DFT results

r²SCAN+rVV10 run on Na3YCl6 (sodium yttrium chloride) (R-3, #148) finished: volume = 26.4 Å³/atom [expt.: Na3YCl6 (P21/c): volume 25.23 Å³/atom (293 K, diffraction)]
r²SCAN+rVV10 run on Sn2P2Se6 (tin hexaselenohypodiphosphate) (Pc, #7) finished: volume = 26.2 Å³/atom [expt.: Sn2P2Se6 (P21/c): volume 25.25 Å³/atom (diffraction)]
HSE06+D3 run on CsLiO (P4/nmm, #129) finished: volume = 16.4 Å³/atom
DFT-PBE run on SrTaAsO6 (P312) finished: volume = 14.0 Å³/atom
DFT-r2SCAN run on Al4CO4 (aluminium tetraoxycarbide) (Cmc21, #36) finished: volume = 12.4 Å³/atom [expt.: volume 12.46 Å³/atom (diffraction)]
DFT-r2SCAN run on Ba3GeO5 (P4/ncc) finished: volume = 17.5 Å³/atom
r²SCAN+rVV10 run on CaSiSe3 (P21/c, #14) finished: volume = 26.7 Å³/atom
DFT-r2SCAN run on Ni3ZnN (Pm-3m) finished: volume = 10.3 Å³/atom
DFT-r2SCAN run on NiCu2Zn3 (P4/mmm) finished: volume = 12.2 Å³/atom
DFT-r2SCAN run on La3Mg3Ni2Al (P-62m, #189) finished: volume = 23.4 Å³/atom
HSE06+D3 run on Cu2WS4 (copper tungsten sulfide) (P-42m, #111) finished: volume = 20.7 Å³/atom
DFT (LDA) run on Sm2Bi4O9 (Ibam, #72) finished: volume = 16.2 Å³/atom
DFT-r2SCAN run on MgMo2B2 (P4/mbm, #127) finished: volume = 11.3 Å³/atom
r²SCAN+rVV10 run on LuOCl (R-3m) finished: volume = 18.1 Å³/atom
r²SCAN+rVV10 run on K3BP2 (Immm) finished: volume = 28.9 Å³/atom [expt.: K3BP2 (C2/c): volume 29.20 Å³/atom (diffraction)]
rev-vdW-DF2 run on HgICl (Pmmn, #59) finished: volume = 33.8 Å³/atom
DFT-r2SCAN run on trirutile-type Al2TeO6 finished: volume = 9.6 Å³/atom
DFT-r2SCAN run on NbSiSb (P4/nmm, #129) finished: volume = 18.3 Å³/atom
r²SCAN+rVV10 run on BiRhTe (P21/c) finished: volume = 24.2 Å³/atom
DFT-r2SCAN run on Cu2GeS3 (copper germanium sulphide) (Imm2, #44) finished: volume = 18.4 Å³/atom
DFT-r2SCAN run on TmBO3 (thulium orthoborate) (Cmcm, #63) finished: volume = 10.4 Å³/atom [expt.: TmBO3 (P63/mcm): volume 10.88 Å³/atom (diffraction)]
DFT-r2SCAN run on Pd8SbP (P-4, #81) finished: volume = 15.8 Å³/atom
DFT-r2SCAN run on claudetite II (diarsenic trioxide) finished: volume = 16.3 Å³/atom [expt.: volume 16.34 Å³/atom (298 K, diffraction)]
r²SCAN+rVV10 run on LuIrBi (F-43m, #216) finished: volume = 23.4 Å³/atom